When the copper bismuth oxide CuBiO2 (space group P4mm, #99) is calculated with PBEsol, the mean atomic volume is 14 Å³/atom. We ran PBEsol on the hafnium zirconium titanium oxide HfZrTi2O8 (space group Cm, #8) (remark: doubtful: this method may have relaxed the cell to another structure than the given one) and found that its mean atomic volume is 13 Å³/atom. When AgAuF4 (space group I4/mcm) is calculated with vdW-DF-cx, the mean atomic volume is 15 Å³/atom. Measurements on it find a volume of 15.12 Å³/atom (diffraction). We ran PBE+D3(BJ) on As2SeTe2 (space group R-3m, #166) and found that its mean atomic volume is 25 Å³/atom. When the magnesium zinc oxide Mg4Zn3O7 (space group R-3m, #166) ([0001] axis strained uniaxially by +0.75%) is calculated with rigid-ion Morse (force field), the mean atomic volume is 9 Å³/atom. When intermetallic ScTa3Fe8 (space group P3m1, #156) (ferromagnetic) is calculated with PBE, the mean atomic volume is 13 Å³/atom. We ran MACE-MPA-0 (machine-learned potential) on the strontium zirconium hafnium oxide Sr2ZrHfO6 (space group Pmm2, #25) and found that its mean atomic volume is 15 Å³/atom. We ran PBEsol on SiC (silicon carbide) (space group P3m1, #156) and found that its mean atomic volume is 11 Å³/atom. In experiments on SiC (R3m), the volume is 10.35 Å³/atom (diffraction). When LiMg14SbO16 (space group P4/mmm, #123) ((110)-plane biaxial strain: +0.75%) is calculated with PBEsol, the mean atomic volume is 10 Å³/atom. We ran MACE-MPA-0 (machine-learned potential) on the yttrium manganese cobalt oxide Y2MnCoO6 (space group P-6m2, #187) (remark: not the ground state) and found that its mean atomic volume is 13 Å³/atom. When InBPAs (space group P3m1) (+1.6% biaxial strain in the (10-10) plane) is calculated with PBEsol, the mean atomic volume is 19 Å³/atom. We ran MS2 on L10 AuCu (space group P4/mmm) and found that its mean atomic volume is 14 Å³/atom. Experimentally, it has a volume of 14.39 Å³/atom (diffraction). When the chromium nickel arsenide CrNiAs (space group P-62m, #189) ([11-20] axis strained uniaxially by -0.75%) is calculated with MACE-MPA-0 (machine-learned potential), the mean atomic volume is 13 Å³/atom. When unstrained CrNiAs (P-62m) is measured, the volume is 13.09 Å³/atom (diffraction). When the niobium titanium tungsten oxide Nb2TiWO8 (space group Cm, #8) ([001] axis strained uniaxially by -1.5%) is calculated with r2SCAN, the mean atomic volume is 13 Å³/atom. We ran PBEsol on intermetallic Au3In4Sn2 (space group P-3m1, #164) and found that its mean atomic volume is 24 Å³/atom. We ran PET-OMAD-S (machine-learned potential) on HgZnSiTe4 (space group I-4, #82) and found that its mean atomic volume is 31 Å³/atom. When the platinum nickel telluride PtNiTe2 (space group P-3m1, #164) ([1-100] axis strained uniaxially by +0.75%) is calculated with PBE, the mean atomic volume is 20 Å³/atom. We ran rev-vdW-DF2 on the cadmium aluminum gallium sulfide CdAlGaS4 (space group I-4, #82) ((110)-plane biaxial strain: -1%) and found that its mean atomic volume is 22 Å³/atom. When rock-salt GaAs (space group Fm-3m) is calculated with MS2, the mean atomic volume is 18 Å³/atom. Experiment gives GaAs (F-43m) a volume of 22.59 Å³/atom (diffraction). We ran LDA on half-Heusler TaFeSb (space group F-43m, #216) and found that its mean atomic volume is 17 Å³/atom. When D03 Cu3Sn is calculated with WC, the mean atomic volume is 14 Å³/atom. Experimentally, Cu3Sn (Cmcm) has a volume of 14.29 Å³/atom (293 K, diffraction). We ran r²SCAN+D3(BJ) on NbPtS2Se2 (space group P3m1, #156) and found that its mean atomic volume is 21 Å³/atom. We ran PBEsol on intermetallic Ag2CuSn (space group P21/m, #11) ((010)-plane biaxial strain: -2.25%) and found that its mean atomic volume is 16 Å³/atom. When ScAl2N3 (space group Cm) (-1.2% uniaxial strain along [100]) is calculated with SevenNet-0 (machine-learned potential), the mean atomic volume is 12 Å³/atom. When the rubidium iron fluoride RbFeF3 (space group Pm-3m, #221) is calculated with PBE (remark: not the ground state), the mean atomic volume is 15 Å³/atom. We ran PET-OMat-S (machine-learned potential) on ordered W0.5Mo0.5N (space group Imm2, #44) ((001)-plane biaxial strain: +3.6%) and found that its mean atomic volume is 11 Å³/atom. When Pd2GeBi (space group Cm, #8) (at a pressure of 2.5 GPa) is calculated with PBE, the mean atomic volume is 19 Å³/atom. We ran PET-OMat-S (machine-learned potential) on intermetallic ZrNi4Zn (space group F-43m, #216) ((110)-plane biaxial strain: +0.8%) and found that its mean atomic volume is 13 Å³/atom. When the lanthanum nickel zinc antimonide La2NiZnSb4 (space group P-4m2, #115) (at a pressure of 8 GPa) is calculated with MACE-MPA-0 (machine-learned potential), the mean atomic volume is 23 Å³/atom. We ran LDA on ordered Sn0.5Si0.125Ge0.375 (space group P3m1, #156) and found that its mean atomic volume is 27 Å³/atom. We ran PBEsol on SnO2 (space group I4/m) and found that its mean atomic volume is 14 Å³/atom. When SnO2 (P42/mnm) is measured, the volume is 11.91 Å³/atom (diffraction). We ran PBE on ilmenite-type nickel(II) titanate ([1-100] axis strained uniaxially by +2.4%) and found that its mean atomic volume is 10 Å³/atom. As measured, unstrained NiTiO3 (R-3) has a volume of 10.08 Å³/atom (diffraction).